First-principles data

Bi2(SO3)2(SO4) (C2/c) by HSE06 -> volume 14.5 Å³ per atom
orthorhombic LiV<sub>4</sub>O<sub>10</sub> (Pmn2<sub>1</sub>) by r2SCAN+U -> volume 12.2 Å³ per atom
trigonal HfZr<sub>2</sub>C<sub>3</sub> (P-3m1) by OFR2 -> volume 12.8 Å³ per atom
triclinic PdAg<sub>4</sub>Au<sub>7</sub> (P-1) by r²SCAN -> volume 17.2 Å³ per atom
tetragonal Bi<sub>2</sub>NiO<sub>6</sub> (P4<sub>2</sub>/mnm) by r2SCAN+U -> volume 12.6 Å³ per atom
orthorhombic Zr<sub>3</sub>GaO (Cmcm) by r²SCAN -> volume 16.9 Å³ per atom
tetragonal W<sub>5</sub>Mn<sub>4</sub>Ru (P4/mmm) by r²SCAN -> volume 14.2 Å³ per atom
orthorhombic Ga<sub>3</sub>AlN<sub>4</sub> (Pmn2<sub>1</sub>) by r²SCAN -> volume 11.1 Å³ per atom
zircon-type praseodymium chromate(V) by r²SCAN -> volume 14.6 Å³ per atom; vs expt.: volume = 14.45 Å³/atom (diffraction)
cubic spinel zinc gallate by r²SCAN -> volume 10.3 Å³ per atom
orthorhombic HfCoGe<sub>2</sub> (Pbam) by r²SCAN -> volume 15.1 Å³ per atom
hexagonal Ti<sub>2</sub>Ga (P6<sub>3</sub>/mmc) by r²SCAN -> volume 16.1 Å³ per atom; vs expt.: volume = 16.15 Å³/atom (diffraction)